Calculated properties

When unstrained AlP (zincblende, F-43m) is measured, the zone-centre TO phonon is 54.5 meV.
Q: What does DFT (PBEsol) give for B3 AlP (-2% uniaxial strain along [001]) (remark: without LO-TO splitting)?
A: The ω_max(Γ) is 438 cm-1.

Task: estimate the DFT (PBE) result for B2 AuMg (Pm-3m, #221) (-2.4% uniaxial strain along [001]) (remark: without LO-TO splitting).
Answer: ω_max(Γ) 206 cm-1

Q: What does DFT (PBEsol) give for tetragonal Ge5Sn (I-4m2, #119) (remark: without LO-TO splitting)?
A: The ω_max(Γ) is 264 cm-1.

Task: estimate the PET-OMAD-S (machine-learned potential) result for IrCuAl2 (P4/mmm) (remark: without LO-TO splitting).
Answer: ω_max(Γ) 393 cm-1

Q: What does DFT (PBEsol) give for GeSiC2 (P-4m2) (remark: without LO-TO splitting)?
A: The ω_max(Γ) is 778 cm-1.

Q: What does DFT (PBE) give for B2 ZrRu (Pm-3m) (remark: without LO-TO splitting)?
A: The ω_max(Γ) is 184 cm-1.

Q: What does PET-MAD-S 1.6 (machine-learned potential) give for cubic CMgNi3 (Pm-3m, #221) (-1% biaxial strain in the (001) plane) (remark: without LO-TO splitting)?
A: The ω_max(Γ) is 639 cm-1.

Task: estimate the DFT (PBEsol) result for tetragonal AlRhTaTi (P4mm, #99) (remark: without LO-TO splitting).
Answer: ω_max(Γ) 304 cm-1

In the lab, BaO2 (I4/mmm) shows a highest zone-centre phonon of 843 cm⁻¹ (powder, Raman).
Q: What does DFT (PBEsol) give for tetragonal BaO2 (I4/mmm) (remark: without LO-TO splitting)?
A: The ω_max(Γ) is 915 cm-1.

When NiSnTi (F-43m) is measured, the highest zone-centre phonon is 255 cm⁻¹ (Raman spectroscopy).
Q: What does DFT (PBEsol) give for half-Heusler NiSnTi (F-43m, #216) (remark: without LO-TO splitting)?
A: The ω_max(Γ) is 254 cm-1.

Q: What does PET-OMat-S (machine-learned potential) give for orthorhombic ordered Mo0.5W0.5Si2 (Cmmm, #65) (remark: without LO-TO splitting)?
A: The ω_max(Γ) is 427 cm-1.

Q: What does r2SCAN meta-GGA give for rocksalt SY (Fm-3m, #225) (+2% uniaxial strain along [110]) (remark: without LO-TO splitting)?
A: The ω_max(Γ) is 292 cm-1.

Q: What does DFT (PBEsol) give for tetragonal Cd2Si2Sr (I4/mmm, #139) (remark: without LO-TO splitting)?
A: The ω_max(Γ) is 418 cm-1.

Measurements on CaSe (Fm-3m) at ambient pressure find a highest zone-centre phonon of 168 cm⁻¹ (single crystal, infrared reflection).
Q: What does r2SCAN meta-GGA give for rocksalt CaSe (Fm-3m, #225) (at 6 GPa) (remark: without LO-TO splitting)?
A: The ω_max(Γ) is 218 cm-1.

Task: estimate the PET-OMAD-S (machine-learned potential) result for HfV2NbN4 (P-6m2) (remark: without LO-TO splitting).
Answer: ω_max(Γ) 697 cm-1

In the lab, CuGaS2 (I-42d) shows a highest zone-centre phonon of 372 cm⁻¹ (chalcopyrite, Raman spectroscopy).
Task: estimate the DFT (PBEsol) result for chalcopyrite CuGaS2 (I-42d, #122) (remark: without LO-TO splitting).
Answer: ω_max(Γ) 355 cm-1

When FNa (Fm-3m) is measured, the highest zone-centre phonon is 250.5 cm⁻¹.
Q: What does DFT-LDA give for rocksalt FNa (remark: without LO-TO splitting)?
A: The ω_max(Γ) is 278 cm-1.

Q: What does MACE-MPA-0 (machine-learned potential) give for RuCuAl2 (P4/mmm) (remark: without LO-TO splitting)?
A: The ω_max(Γ) is 357 cm-1.

Q: What does PET-OMAD-S (machine-learned potential) give for BeZn2S3 (P3m1) (remark: without LO-TO splitting)?
A: The ω_max(Γ) is 587 cm-1.

Q: What does DFT (PBEsol) give for trigonal AlN2Y (P3m1, #156) (remark: without LO-TO splitting)?
A: The ω_max(Γ) is 705 cm-1.

Task: estimate the Stillinger-Weber (force field) result for Cd2HgS2Se (I-4m2) (remark: without LO-TO splitting).
Answer: ω_max(Γ) 358 cm-1

Task: estimate the PET-OMAD-S (machine-learned potential) result for tetragonal ordered AlP0.25As0.75 (I-42m, #121) (remark: without LO-TO splitting).
Answer: ω_max(Γ) 401 cm-1

Q: What does DFT (PBE) give for cubic GePtZr (F-43m, #216) (remark: without LO-TO splitting)?
A: The ω_max(Γ) is 205 cm-1.

Task: estimate the PET-OMAD-S (machine-learned potential) result for alpha-Ti (P6_3/mmc, #194) (-1.2% biaxial strain in the (0001) plane) (remark: without LO-TO splitting).
Answer: ω_max(Γ) 217 cm-1

Q: What does PET-MAD-S 1.6+D3(BJ) (machine-learned potential) give for rhombohedral AlF3 (at 10 GPa) (remark: without LO-TO splitting)?
A: The ω_max(Γ) is 711 cm-1.

Task: estimate the MACE-MPA-0 (machine-learned potential) result for rocksalt SbSc (Fm-3m, #225) (+1% biaxial strain in the (110) plane, other dimensions held) (remark: without LO-TO splitting).
Answer: ω_max(Γ) 190 cm-1

Task: estimate the PBE+D3(BJ) result for L12 NaPb3 (remark: without LO-TO splitting).
Answer: ω_max(Γ) 147 cm-1

Q: What does DFT (PBE) give for rock-salt TiN (Fm-3m) (-2.4% uniaxial strain along [110]) (remark: without LO-TO splitting)?
A: The ω_max(Γ) is 536 cm-1.

Task: estimate the DFT (PBEsol) result for zinc-blende BeS (F-43m) (at 12 GPa) (remark: without LO-TO splitting).
Answer: ω_max(Γ) 665 cm-1

Task: estimate the DFT (PBE) result for tetragonal Mo2Nb (I4/mmm, #139) (remark: without LO-TO splitting).
Answer: ω_max(Γ) 255 cm-1

Task: estimate the MACE-MPA-0 (machine-learned potential) result for AlB2-type B2Y (+2% uniaxial strain along [11-20]) (remark: without LO-TO splitting).
Answer: ω_max(Γ) 601 cm-1

When O2Si (rutile (stishovite), P42/mnm) is measured, the highest zone-centre phonon is 967 cm⁻¹ (Raman scattering).
Q: What does DFT (PBEsol) give for monoclinic O2Si (Cc, #9) (remark: without LO-TO splitting)?
A: The ω_max(Γ) is 1231 cm-1.